Q: What does r2SCANh give for Ca16La7AlSb8O48 (P1)?
A: The volume is 13.7 A^3/atom.

Q: What does HSE give for Al₂GeTe (I4̄2d)?
A: The volume is 26.8 A^3/atom.

Q: What does r²SCAN give for GdNaRb₂H₆ (Fm3̄m)?
A: The volume is 18.8 A^3/atom.

Task: estimate the r²SCAN result for Ti₃Sc₂Si₄ (Pnma).
Answer: volume 16.5 A^3/atom

Q: What does r2SCAN+rVV10 give for La₂Pb₂O₇ (Fd3̄m)?
A: The volume is 15.0 A^3/atom.

Task: estimate the r²SCAN result for PdNi₂Ta (I4/mmm).
Answer: volume 13.1 A^3/atom

Task: estimate the r²SCAN result for Sn₃Al₂Ga₈Mg₃P₁₆ (P23).
Answer: volume 22.0 A^3/atom

Task: estimate the HSE result for InSmS₂ (R3̄m).
Answer: volume 27.0 A^3/atom

When Co3ScB2 (P6/mmm) is measured, the volume is 10.27 Å³/atom (diffraction).
Task: estimate the r²SCAN result for Co₃ScB₂ (P6/mmm).
Answer: volume 10.1 A^3/atom

Q: What does r²SCAN give for Ti₁₈Li₈N₂₇ (P3̄1m)?
A: The volume is 9.8 A^3/atom.

Q: What does r²SCAN give for Ni₃CoSi₄ (R3)?
A: The volume is 10.9 A^3/atom.

Task: estimate the r²SCAN result for Zr₄RbO₂N₃ (R3̄m).
Answer: volume 13.3 A^3/atom

Q: What does r2SCAN+rVV10 give for Ga₃ZnON₃ (P1)?
A: The volume is 11.4 A^3/atom.

Task: estimate the r²SCAN result for Y₈O₁₂F₂ (Cm).
Answer: volume 13.2 A^3/atom

As measured, BaTiO3 (R3m) has a volume of 12.83 Å³/atom (diffraction).
Task: estimate the r²SCAN result for rhombohedral BaTiO3 (R3m).
Answer: volume 13.0 A^3/atom

Task: estimate the r2SCAN+rVV10 result for AgAlGe2Se4 (P21/c).
Answer: volume 24.3 A^3/atom